First-principles data

When BaBiO$_{2}$Cl [Cmcm, #63] is calculated with PBEsol, the computed band gap is 3.2 eV. Experiment gives BaBiO2Cl (Cmcm) a band gap of 3.71 eV (powder, UV-vis diffuse reflectance). We ran PBEsol+DMFT on NbC [Cmcm, #63] and found that its largest persistent d-electron local moment in the paramagnet is 0.072 μB, its max. d-shell μ$_{inst}$ is 1.659 μB and its mass enhancement factor is 1.057. We ran PET-OMat-S (machine-learned potential) on LaHf$_{2}$Ni [P4/mmm, #123] and found that its lowest ω$_{opt}$(Γ) (< 0 if imaginary) is 48.11 1/cm. When LiTaO$_{2}$ [P6$_{3}$/mmc, #194] is calculated with HSE06, the computed band gap is 2.7 eV. When Sr$_{2}$LaNbO$_{6}$ [C2/m, #12] is calculated with SCAN0, the computed band gap is 5.8 eV. When ordered MgS$_{0.5}$Se$_{0.25}$Te$_{0.25}$ [R3m, #160] is calculated with PBEsol, the lowest ω$_{opt}$(Γ) (< 0 if imaginary) is 31.83 1/cm. When VGe [P2$_{1}$3, #198] (at the lattice parameters of TaGe) is calculated with r2SCAN-L, the electronic density of states near the Fermi level (within about 0.2 eV) is 0.689 states/eV per atom. When YCuZn4 [R3m] is calculated with r²SCAN, the V/N is 16 Å^3/atom. When LuMgNO [P4/mmm, #123] (+3% (110) biaxial strain, out-of-plane dimension fixed) is calculated with rSCAN, the energy difference ΔE with respect to the unstrained lattice is 26.12 meV atom⁻¹ and the ⟨σ$_{∥}$⟩ (tension positive) is 11.24 GPa. We ran PBEsol on VPd3Cu2 [P4/mmm] and found that its bulk modulus B$_{0}$ is 195 GPa. When CaPdF$_{6}$ [Fm$\bar{3}$m, #225] ((111) in-plane biaxial strain of +1%) is calculated with LDA, the V/N is 17 Å^3/atom. When unstrained CaPdF6 (R-3) is measured, the volume is 14.18 Å³/atom (diffraction). We ran PBEsol on ordered MgSe$_{0.5}$Te$_{0.5}$ [R$\bar{3}$m, #166] ([1$\bar{1}$00] axis strained uniaxially by +0.5%) (remark: without LO-TO splitting) and found that its maximum zone-center phonon frequency (no LO-TO splitting) is 302 1/cm. When Rb$_{2}$TlInO$_{4}$ [P2/m, #10] is calculated with PBEsol (remark: doubtful), the hole eff. mass (directional harmonic avg.) is 1.187 mₑ. When Ir$_{2}$Ni [P$\bar{3}$m1, #164] ([11$\bar{2}$0] axis strained uniaxially by +1%) is calculated with r²SCAN (remark: without LO-TO splitting), the maximum zone-center phonon frequency (no LO-TO splitting) is 264 1/cm. When HfRu2Si2 [I4/mmm] is calculated with r²SCAN, the ΔH$_{f}$ is -0.8 eV atom⁻¹. When HfRuIrAl [F$\bar{4}$3m, #216] ([111] axis strained uniaxially by +2%) is calculated with vdW-DF2 (remark: without LO-TO splitting), the maximum zone-center phonon frequency (no LO-TO splitting) is 245 1/cm. We ran PBEsol on bronze-phase TiO$_{2}$ ([001] axis strained uniaxially by +1%) and found that its low-frequency dielectric constant is 31. When unstrained TiO2 (phase not stated) is measured, the static permittivity is 100 (typical value). We ran PET-OMat-S (machine-learned potential) on AlN [R3m, #160] ([0001] axis strained uniaxially by -0.8%) and found that its V/N is 11 Å^3/atom. Experimentally, unstrained AlN (P63mc) has a volume of 10.43 Å³/atom (diffraction). When LaAuZn$_{2}$Ga [I$\bar{4}$m2, #119] is calculated with HSE06, the computed band gap is 0.0 eV. When ordered CuIn$_{0.5}$Ga$_{0.5}$Te$_{2}$ [I$\bar{4}$2m, #121] (+1.5% (001) biaxial strain, out-of-plane dimension fixed) is calculated with r2SCAN0, the computed direct band gap is 1.456 eV. When CuIn0.5Ga0.5Te2 (alloy, I-42d) is measured, the band gap is 1.27 eV (film, optical absorption). When Hg$_{3}$In$_{3}$As$_{2}$PSe$_{3}$ [Cm, #8] ((010) in-plane biaxial strain of +3%) is calculated with PBEsol, the lowest ω$_{opt}$(Γ) (< 0 if imaginary) is 29.92 1/cm. We ran PET-OMat-S+D3(BJ) (machine-learned potential) on MgGeN2 [R-3m] (remark: without LO-TO splitting) and found that its maximum zone-center phonon frequency (no LO-TO splitting) is 690 1/cm. We ran MGGAC on ordered Hf$_{0.5}$Zr$_{0.5}$GeO$_{4}$ [I$\bar{4}$m2, #119] and found that its electron effective mass is 0.56 mₑ. We ran r²SCAN on ordered SrTe$_{0.25}$S$_{0.75}$ [Pm$\bar{3}$m, #221] and found that its density is 3.921 g/cm3, its ⟨d$_{NN}$⟩ is 3.121 Å, its a-axis lattice constant is 6.242 Å, its mean interatomic distance between sulfur and its 6 nearest neighbouring atoms is 3.121 Å and its mean interatomic distance between tellurium and its 6 nearest neighbouring atoms is 3.121 Å.